Simulation summary

| Crystal | Symmetry | System | Method | Remark | Result | observed |
|---|---|---|---|---|---|---|
| Ir1 Nb2 O8 Ru1 | Cmmm | - | PBE | - | longest center-to-vertex distance in the O coordination polyhedron 2.041 Å | - |
| ordered Sc1.5Al0.5YN3 | Cm | - | SevenNet-l3i5+D3(BJ) (machine-learned potential) | - | formation energy per atom -1.78 eV per atom | - |
| Hg1 Mo1 N1 Sb1 | P3m1 | - | MACE-MPA-0 (machine-learned potential) | - | lowest zone-center optical phonon frequency (negative if imaginary) 48.18 cm⁻¹ | - |
| Ta1 Te4 W1 | - | two-dimensional structure | PBE | - | mean density of states in a window of roughly ±0.2 eV centred on EF 0.296 states/eV per atom | - |
| Ge1 S1 Se1 | P3m1 | - | r2SCAN+rVV10 | - | calculated energy gap 0.00 eV | - |
| LaPd2As2 | I4/mmm | +4.5% biaxial strain in the (001) plane | PBEsol | - | volume 19.7 Å3/atom | - |
| Al4 La1 | I4/mmm | - | PBEsol | - | mean density of states in a window of roughly ±0.2 eV centred on EF 0.496 states/eV per atom | - |
| Hf3Ti2Ga3 | P63/mcm | +1.6% biaxial strain in the (0001) plane, other dimensions held | PET-OMat-S (machine-learned potential) | - | energy relative to the unstrained structure 9.195 meV atom⁻¹; average in-plane stress (tensile positive) 4.811 GPa | - |
| KCrO2F | P21/m | - | PBE+U | - | unit-cell parameter a 3.808 Å; length of lattice vector b 6.828 Å; cell parameter along the c axis 7.666 Å; conventional unit-cell parameter β 103.8 degrees | - |
| Cd3 Se1 Te2 | P3m1 | - | PBEsol | doubtful: the gap is so narrow that the bands may be inverted | effective mass of electrons 0.04 m_0 | - |
| Ti1 Zn1 | P-6m2 | - | PBEsol | - | formation energy per atom -0.04 eV per atom | - |
| ordered MoS0.25Se1.75 | Pm | (001) biaxial strain, ε = -3% | PBE+D3(BJ) | doubtful | effective mass of electrons 0.43 m_0 | - |
| Br2 Li4 Se2 Sr1 | P4/mmm | - | SevenNet-0+D3(BJ) (machine-learned potential) | - | VRH shear modulus G 11.97 GPa; E_VRH 31.40 GPa; elastic stiffness constant C11 51.05 GPa; elastic stiffness constant C12 22.07 GPa; elastic stiffness constant C13 17.87 GPa; elastic stiffness constant C33 36.93 GPa | - |
| Li2FeCoO4 | P2/m | - | AM05 | - | magnetic moment per atom 0.57 μB per atom | - |
| Ru2Si | P63/mmc | - | AM05 | - | magnetic moment per atom 0.00 μB per atom | - |
| Ga1 In1 O3 | R3c | - | SCAN | - | calculated energy gap 2.28 eV | Ga1 In1 O3 (β-Ga2O3 type, C2/m): band gap 3.3 eV (approximate) |
| S | P3_221 | - | r2SCAN+D3(BJ) | - | unit-cell parameter a 7.540 Å; cell parameter along the c axis 4.357 Å; calculated density 2.233 g cm⁻³; mean nearest-neighbour distance 2.056 Å | S (S8 molecular solid, Fddd): density 2.07 g/cm³ (298 K) |
| WTiGe2 | Pmm2 | -1.5% uniaxial strain along [001] | r2SCAN | - | mean density of states in a window of roughly ±0.2 eV centred on EF 0.391 states/eV per atom; average Fermi velocity 6.313 10⁵ m/s; energy relative to the unstrained structure 1.971 meV atom⁻¹; stress along the uniaxial loading direction (positive for tension) -2.575 GPa | - |
| Ag2 Au1 Sn1 | Pm | - | revPBE+D3(BJ) | doubtful: it includes the strain energy of another functional's geometry | formation energy per atom -0.07 eV per atom | - |
| As2 Ge1 Zn1 | R3m | +5.4% [1-100]/[0001] shear strain | r2SCAN | - | calculated energy gap 0.00 eV | unstrained As2 Ge1 Zn1 (chalcopyrite, I-42d): band gap 1.15 eV (at Γ) |
| Hf1 N2 O1 Si1 | P2_1 | - | MACE-MPA-0 (machine-learned potential) | - | lowest zone-center optical phonon frequency (negative if imaginary) 96.55 cm⁻¹ | - |
| Cu2 Ge1 Mn2 Sb1 | Pmm2 | - | PET-OMat-S (machine-learned potential) | - | formation energy per atom 0.07 eV per atom | - |
| ordered Cd0.25Hg0.75Se | P-43m | - | r2SCAN | - | lowest zone-center optical phonon frequency (negative if imaginary) 12.36 cm⁻¹ | - |
| OsPb | P213 | - | PET-MAD-S 1.6 (machine-learned potential) | - | VRH shear modulus G 39.60 GPa; E_VRH 108.0 GPa; elastic stiffness constant C11 205.5 GPa; elastic stiffness constant C12 94.84 GPa; elastic stiffness constant C44 31.59 GPa; VRH Poisson's ratio 0.363 | - |
| Al1 As2 Ga2 P1 | P3m1 | - | PBE | doubtful | total (electronic + ionic) dielectric constant 13.8 | - |
| alpha-Si3N4 | - | +3% [11-20]/[0001] shear strain | PBE | - | calculated energy gap 4.61 eV | unstrained Si3N4 (P31c): optical gap 5.6 eV (powder, diffuse reflectance edge) |
| orthorhombic Tl2Ba2CuO6 | Cmce | - | PET-MAD-S 1.6 (machine-learned potential) | - | volume 16.0 Å3/atom | volume 15.87 Å³/atom (diffraction) |
| Al1 O2 Pb1 | P6_3/mmc | - | TPSS | - | mean density of states in a window of roughly ±0.2 eV centred on EF 0.255 states/eV per atom | - |
| Fe2PBr | R-3m | at 6 GPa | revTPSS | doubtful | mean density of states in a window of roughly ±0.2 eV centred on EF 0.279 states/eV per atom; electron spin polarization in an energy window around EF -44.21 % | - |
| SnGeO4 | P2/c | -3.6% biaxial strain in the (100) plane | r2SCAN | - | lowest zone-center optical phonon frequency (negative if imaginary) 159.5 cm⁻¹; average ε∞ 4.087; zero-frequency electronic refractive index (directional average) 2.022 | - |
| Fe1 Mn1 Ni1 Pt1 | P4mm | (110) biaxial strain, ε = -0.8% | revTPSS | - | mean density of states in a window of roughly ±0.2 eV centred on EF 0.643 states/eV per atom; average Fermi velocity 4.062 10⁵ m/s; electron spin polarization in an energy window around EF -43.97 %; maximum site-projected spin moment 3.528 Bohr magnetons | - |
| HSnPO3 | - | sheet, +0.75% uniaxial strain in its plane, at right angles to a shortest lattice vector | PBEsol | - | directionally averaged hole effective mass (harmonic mean) 1.371 m_0; energy relative to the unstrained structure -0.110 meV atom⁻¹; in-plane uniaxial stress (+ tensile, − compressive) 0.060 N/m | - |